Within PBEsol, a film, in (10-10) orientation, of Sr2MgH6 (film thickness ~9 Å, plane indexed on the ordered lattice) is found to have a lattice constant a of 4.149 Å, a lattice constant b of 5.412 Å and a height between the outermost atoms of 8.063 Å. CaSbAsO6 (P312, no. 149) was studied in PBEsol, where its lattice constant a equals 5.076 Å and its lattice constant c equals 5.050 Å. Within r2SCAN+rVV10, a Cl_Te center (site 5 of 7) in WMo3SeTe7 (P3m1, no. 156) (on 1 of 28 sublattice sites) is found to have a lattice constant a of 3.494 Å, a lattice constant c of 28.15 Å, a mean distance from the doped site to its 3 nearest neighbours of 2.498 Å and a change in volume per atom of -0.789 %. Within PBEsol, Cd2SSe (R3m) is found to have a lattice constant a of 4.212 Å, a lattice constant c of 20.68 Å, a density of 5.266 g/cm³, a mean distance to the nearest neighbour of 2.553 Å and a shortest distance between two atoms of 2.524 Å. MnFePt6 (P4/mmm, no. 123) was studied in PBE, where its lattice constant a equals 3.917 Å, its lattice constant c equals 7.844 Å, its density equals 17.68 g/cm³, its mean distance to the nearest neighbour equals 2.759 Å and its mean distance from Pt to its 12 nearest neighbours equals 2.771 Å. Ti2CN (R-3m) was studied in PBE, where its lattice constant a equals 3.031 Å and its lattice constant c equals 14.88 Å. Ti3Se4 (P6_3/m, no. 176) was studied in PBE, where its lattice constant a equals 9.924 Å, its lattice constant c equals 3.563 Å, its density equals 5.021 g/cm³, its mean distance to the nearest neighbour equals 2.563 Å and its shortest distance between two atoms equals 2.555 Å. Within PBEsol, a Ge_In center (site 1 of 3) in BiIn3O6 (R3, no. 146) (on 1 of 9 sublattice sites) is found to have a lattice constant a of 5.621 Å, a lattice constant c of 14.63 Å, a mean distance from the doped site to its 6 nearest neighbours of 1.982 Å and a change in volume per atom of -1.820 %. BaScGa8 (C2/m, no. 12) was studied in PBEsol, where its lattice constant a equals 11.35 Å, its lattice constant b equals 4.598 Å, its lattice constant c equals 8.187 Å, its density equals 6.124 g/cm³, its mean distance to the nearest neighbour equals 2.653 Å and its β of the conventional cell equals 110.0 °. A film, in (110) orientation, of CoNiAl2 (film thickness ~10 Å) was studied in PBE, where its lattice constant a equals 4.092 Å, its lattice constant b equals 5.688 Å, its mean distance to the nearest neighbour equals 2.441 Å and its height between the outermost atoms equals 8.344 Å. Within PBE, MgCd4STe4 (Cm, no. 8) is found to have a lattice constant a of 15.13 Å, a lattice constant b of 4.571 Å and a lattice constant c of 11.18 Å. Y2ScGaN4 (R3m, no. 160) was studied in PBEsol, where its lattice constant a equals 3.288 Å, its lattice constant c equals 31.43 Å, its density equals 5.901 g/cm³, its mean distance to the nearest neighbour equals 2.285 Å and its shortest distance between two atoms equals 2.209 Å. ordered AlSe0.5S0.5 (P-6m2, no. 187) was studied in rev-vdW-DF2, where its lattice constant a equals 3.666 Å and its lattice constant c equals 16.11 Å. Within r²SCAN, TaWMo2P4 (Pmm2, no. 25) is found to have a lattice constant a of 3.212 Å, a lattice constant b of 3.254 Å and a lattice constant c of 11.32 Å. pseudobrookite-type Ti3O5 was studied in LDA, where its lattice constant a equals 3.736 Å, its lattice constant b equals 9.680 Å, its lattice constant c equals 9.720 Å, its density equals 4.225 g/cm³, its mean distance to the nearest neighbour equals 1.900 Å and its shortest distance between two atoms equals 1.868 Å. As measured, Ti3O5 (Cmcm) has a = 3.747, b = 9.465, c = 9.715 Å (diffraction, on the paper's own axes). As measured, Ti3O5 (β) has a density of 4.29 g/cm³. YScAl4N6 (Cm, no. 8) was studied in r²SCAN, where its lattice constant a equals 5.697 Å, its lattice constant b equals 9.965 Å and its lattice constant c equals 5.064 Å. ordered PbS0.6Se0.4 (R-3m, no. 166) was studied in PBEsol, where its lattice constant a equals 4.230 Å, its lattice constant c equals 51.79 Å, its density equals 8.008 g/cm³, its mean distance to the nearest neighbour equals 2.982 Å and its shortest distance between two atoms equals 2.958 Å. A two-dimensional crystal of InS was studied in PBE, where its lattice constant a equals 3.908 Å, its mean distance to the nearest neighbour equals 2.546 Å, its height between the outermost atoms equals 5.180 Å and its mean distance from S to its 3 nearest neighbours equals 2.546 Å. In2SeS (P3m1) was studied in PBE+D3(BJ), where its lattice constant a equals 3.959 Å, its lattice constant c equals 16.33 Å, its density equals 5.106 g/cm³, its mean distance to the nearest neighbour equals 2.598 Å and its mean spacing of the layers equals 8.163 Å. InGa4AlAs6 (P3m1, no. 156) was studied in PBEsol, where its lattice constant a equals 4.052 Å and its lattice constant c equals 20.08 Å. A Ta_Hf center in HfZrC (Pmn2_1, no. 31) (on 1 of 8 sublattice sites) was studied in r²SCAN, where its lattice constant a equals 3.368 Å, its lattice constant b equals 5.443 Å, its lattice constant c equals 5.432 Å, its mean distance from the doped site to its 3 nearest neighbours equals 2.199 Å and its change in volume per atom equals -1.108 %. An As_Si center in cubic SrSi2 (on 1 of 16 sublattice sites) was studied in r²SCAN, where its lattice constant a equals 6.566 Å, its mean distance from the doped site to its 3 nearest neighbours equals 2.519 Å and its change in volume per atom equals 1.050 %. Within PBEsol, ordered Ge1.5Si1.5N4 (R-3m, no. 166) is found to have a lattice constant a of 5.654 Å and a lattice constant c of 13.84 Å. Within r²SCAN, Si3Ge (Fmm2) is found to have a lattice constant a of 3.880 Å, a lattice constant b of 9.448 Å, a lattice constant c of 9.554 Å, a density of 2.976 g/cm³, a mean distance to the nearest neighbour of 2.364 Å and a mean distance from Ge to its 4 nearest neighbours of 2.405 Å.